| compound | symmetry | case | experimental value | theory | remark | computed band gap Eg [eV] |
|---|---|---|---|---|---|---|
| hexagonal TaNiP | P63/mmc, No. 194 | - | - | HSE06 | - | 0.00 |
| YPtSb | F-43m | -1.5% uniaxial strain along [111] | unstrained YPtSb (F-43m): band gap = 0.16 eV (high-temperature resistivity) | r2SCAN0 | - | 1.50 |
| Hg2Mn2S3Te | Pm | - | - | PBEsol+DMFT | - | 0.30 |
| monoclinic ordered Ag2Si0.5Ge0.5Te3 | Cm, No. 8 | - | - | PBE0 | doubtful: the k-mesh, or the interpolation on it, may be too coarse | 0.61 |
| hexagonal Mg2LaCdP3 | P63/mmc, No. 194 | - | - | HSE06 | - | 0.88 |
| rhombohedral NiSnF6 | R-3, No. 148 | - | - | r2SCAN+rVV10 | - | 3.15 |
| CaZr2Pd2 | I4/mmm | - | - | r²SCAN | - | 0.00 |
| tetragonal LaTi2Zn | P4/mmm, No. 123 | at the lattice parameters of LaSc2Zn | - | LDA | - | 0.00 |
| Sr6Mg3Zn2Cu | Cmmm | - | - | LDA | - | 0.00 |
| trigonal In5GaAs6 | P3m1, No. 156 | - | - | HSE06 | - | 0.33 |
| trigonal ordered Hf1.5Zr0.5In | P-3m1, No. 164 | - | - | PBEsol | - | 0.00 |
| monoclinic Y2B2O4SeS | Cm, No. 8 | - | - | HSE06 | - | 3.56 |
| monoclinic SrZrGe2O7 | C2, No. 5 | - | - | r2SCAN50 | - | 9.25 |
| monoclinic Y6Pt3Al2Ga | C2, No. 5 | - | - | HSE03 | - | 0.00 |
| orthorhombic zinc metasilicate | Ibam, No. 72 | - | - | GW (G₀W₀@r2SCAN) | - | 6.40 |
| rhombohedral vanadium diboride | R-3m, No. 166 | uniaxial strain ε = -1.6% along [0001] | unstrained VB2 (P6/mmm): band gap = 0 eV (a metal, no gap) | PBEsol | - | 0.00 |